| formula | space group | system | functional | remark | result | measured |
|---|---|---|---|---|---|---|
| wurtzite AlN | P63mc | biaxially strained by +1% in the (0001) plane | r2SCAN+D3(BJ) | - | E(ε) − E(0) 2.915 meV per atom; average in-plane stress (tensile positive) 4.760 GPa | - |
| GaAlSb2 | P-4m2 | - | DFT (LDA) | - | atomic volume 28.3 Å³/atom | - |
| InAlPCl | R3m | - | PBE+D3(BJ) | doubtful | hole eff. mass (directional harmonic avg.) 0.407 m_0 | - |
| PtSe2 | - | ultrathin sheet, -1% in-plane biaxial strain | SevenNet-0 (machine-learned potential) | without LO-TO splitting | top zone-centre optical mode 173 cm⁻¹ | - |
| gupeiite (Fe3Si) | - | - | DFT-PBE | - | electronic density of states near the Fermi level (within about 0.2 eV) 0.763 states/eV per atom; avg. Fermi velocity v_F 2.626 10⁵ m/s; DOS spin polarization near E_F -10.80 %; maximum local spin moment 2.525 Bohr magnetons | ordered moment = 2.4 μB (for Fe) |
| Al2O3 | R3m | -1.2% uniaxial strain along [0001] | rigid-ion Morse (force field) | without LO-TO splitting | top zone-centre optical mode 887 cm⁻¹ | unstrained Al2O3 (corundum, R-3c): highest zone-centre phonon = 751 cm⁻¹ (ceramic, Raman backscattering) |
| InAu2 | Amm2 | +3% biaxial strain in (001), no Poisson relaxation | PET-MAD-S 1.6 (machine-learned potential) | - | E(ε) − E(0) 19.52 meV per atom; average in-plane stress (tensile positive) 4.800 GPa | - |
| Ti3GeO8 | P3m1 | - | revTPSS | - | calculated bandgap energy 3.66 eV | - |
| ZrTiO4 | Pmn21 | +1% uniaxial strain along [100] | rigid-ion Morse (force field) | - | atomic volume 19.4 Å³/atom | - |
| Ga2CCl2 | P-3m1 | - | r2SCAN+rVV10 | without LO-TO splitting | top zone-centre optical mode 546 cm⁻¹ | - |
| Ag3Zn3CdSn | Pmm2 | -1.6% biaxial strain in the (100) plane | MACE-MPA-0 (machine-learned potential) | - | atomic volume 19.1 Å³/atom | - |
| HgAu3MnBe3 | R3 | biaxially strained by +1.5% in the (0001) plane | DFT-PBEsol | - | net magnetization 0.00 Bohr magnetons per atom | - |
| MnCoO2 | R-3m | - | PBE+U | - | atomic volume 10.5 Å³/atom | - |
| rock-salt CsF | Fm-3m | +1.5% biaxial strain in the (001) plane | DFT (LDA) | - | calculated lowest direct bandgap 5.435 eV | - |
| CsCl-type RuSi | - | - | DFT (LDA) | - | formation enthalpy -0.69 eV/atom | RuSi (phase not stated): formation enthalpy = -67 kJ/mol (298 K) |
| InAl2N3 | Cmc21 | +3% biaxial strain in (001), no Poisson relaxation | DFT-PBE | - | E(ε) − E(0) 26.77 meV per atom; average in-plane stress (tensile positive) 11.01 GPa | - |
| AlTi | P-6m2 | biaxially strained by +0.8% in the (11-20) plane | DFT-PBEsol | - | electronic density of states near the Fermi level (within about 0.2 eV) 1.256 states/eV per atom; avg. Fermi velocity v_F 2.933 10⁵ m/s; E(ε) − E(0) 0.548 meV per atom; average in-plane stress (tensile positive) 1.054 GPa | - |
| AgLiH2 | I41/amd | - | PET-MAD-S 1.6 (machine-learned potential) | doubtful: it relaxed to a cell whose proportions differ from the given one's by over 8% | atomic volume 9.5 Å³/atom | - |
| ordered ZnS0.8Se0.2 | R3m | ε_[11-20] = -0.75%, uniaxial | PBE+D3(BJ) | - | calculated lowest direct bandgap 1.690 eV | - |
| MoHfLi2O6 | R3 | biaxially strained by -1.6% in the (0001) plane | DFT-PBEsol | - | cell parameter a 5.131 Å; c-axis lattice parameter 14.15 Å; volumetric mass density 5.933 g/cm³; avg. NN distance r_NN 1.926 Å; shortest bond length from O to its first coordination sphere 1.823 Å; maximum first-shell O–neighbour separation r_max 2.100 Å | - |
| Zn6S5Se | P3m1 | - | PET-MAD-S 1.6 (machine-learned potential) | - | atomic volume 20.1 Å³/atom | - |
| ZrPbBa2O6 | P4/mmm | - | DFT-PBEsol | doubtful | volumetric mass density 7.381 g/cm³; avg. NN distance r_NN 2.264 Å; mean Pb-site bond distance (CN = 6) 2.140 Å | - |
| CrSi | P213 | biaxially strained by +1% in the (001) plane | DFT-PBE | - | electronic density of states near the Fermi level (within about 0.2 eV) 1.087 states/eV per atom | - |
| ordered Al0.5Ga0.5P0.75As0.25 | Pm | - | GLLB-SC | - | hole eff. mass (directional harmonic avg.) 0.349 m_0 | - |
| MnFeNi | P3m1 | +5.4% shear strain between [0001] and [1-100] | DFT-PBEsol | - | calculated bandgap energy 0.00 eV | - |
| ordered CdS0.5Se0.5 | Cm | - | SCAN | doubtful: it includes the strain energy of another functional's geometry | formation enthalpy -0.73 eV/atom | - |
| Fe5Co2Ni3 | P4/mmm | - | DFT-PBEsol | - | electronic density of states near the Fermi level (within about 0.2 eV) 0.934 states/eV per atom; DOS spin polarization near E_F -29.10 %; maximum local spin moment 2.547 Bohr magnetons | - |
| Al2NP | R3m | +2% biaxial strain in the (11-20) plane | PET-OMat-S+D3(BJ) (machine-learned potential) | - | E(ε) − E(0) 9.850 meV per atom; average in-plane stress (tensile positive) 5.061 GPa | - |
| ordered AgGa0.5Al0.5S2 | Ama2 | - | DFT (LDA) | doubtful: it includes the strain energy of another functional's geometry | formation enthalpy -0.65 eV/atom | - |
| HfRbCsF6 | P3m1 | - | WC | - | formation enthalpy -3.71 eV/atom | - |
| Al3Y2BN6 | Cm | at 4.5 gigapascals | DFT-r2SCAN | doubtful | hole eff. mass (directional harmonic avg.) 3.377 m_0 | - |
| ordered Hf0.5Zr0.5O2 | P-4m2 | biaxially strained by -1.5% in the (001) plane | PET-OMat-S (machine-learned potential) | - | lowest ω_opt(Γ) (< 0 if imaginary) 94.84 cm⁻¹ | - |